* shandite-type Ni₃Tl₂S₂: r2SCAN (remark: the magnetic order is undecided) site magnetic moment (max.) 0.13 Bohr magnetons, saturation magnetic polarisation J_s 0.04 T, Fermi-level spin polarization magnitude 2 %, FM stabilisation energy against the most favourable competing order 1 meV per magnetic atom
* LaPtBN in P4/nmm: r2SCAN magnetization M 0.00 μB/atom
* 2H-tungsten sulfoselenide: HSE06 theoretical energy band gap 1.67 eV [experiment: WSeS (P3m1): optical gap = 1.89 eV (film, 1 layer, 4 K, reflectance contrast and photoluminescence)]
* HgAu₂SnTe₄ in Pc: r2SCAN+rVV10 magnetization M 0.00 μB/atom
* Li₃AuO₃ in P4₂/mnm: r2SCAN+rVV10 theoretical energy band gap 2.33 eV
* Pb₂LuSbO₆ in P2₁/c: r2SCANh formation energy per atom -2.04 eV atom⁻¹
* Gd₂Re₂Al in Immm: r2SCAN site magnetic moment (max.) 7.12 Bohr magnetons, saturation magnetic polarisation J_s 1.54 T, Fermi-level spin polarization magnitude 7 %, FM stabilisation energy against the most favourable competing order 5 meV per magnetic atom
* Ba₃LaBi₂ in P4/mmm: PBE volume per atom 42.9 Å3/atom
* Ag₂LaLuS₄ in Pc: r2SCAN mass density 5.76 g/cm3, E_coh per atom 4.77 eV atom⁻¹
* SrRe2P2 in I4/mmm: PBE mass density 9.01 g/cm3, E_coh per atom 5.34 eV atom⁻¹, D(E_F) 0.74 per eV per atom
* CsNiCl3-type cesium cadmium bromide: HSEsol theoretical energy band gap 4.10 eV [experiment: optical gap = 4.1 eV (experimental value quoted from earlier work)]
* B2 GdAg: PBE magnetization M 0.00 μB/atom
* La₂FeVO₆ in P2₁/c: r2SCAN+U volume per atom 12.2 Å3/atom
* Gd₃NiRh₂Sn₃ in P6̄2m: r2SCAN B_0 108 GPa
* Fe3AlO6 in C2: a learned potential, on a structure that the potential relaxed and DFT didn't MLIP-relaxed volume (no DFT relaxation) 10.40 Å3/atom, ΔE_f with both energy and relaxation from an ML potential instead of DFT -2.067 eV atom⁻¹, ML-potential decomposition energy (negative if stable, structure relaxed by the potential and not by DFT) 121 meV per atom
* RbCdP in P63/mmc: HSEsol formation energy per atom -0.38 eV atom⁻¹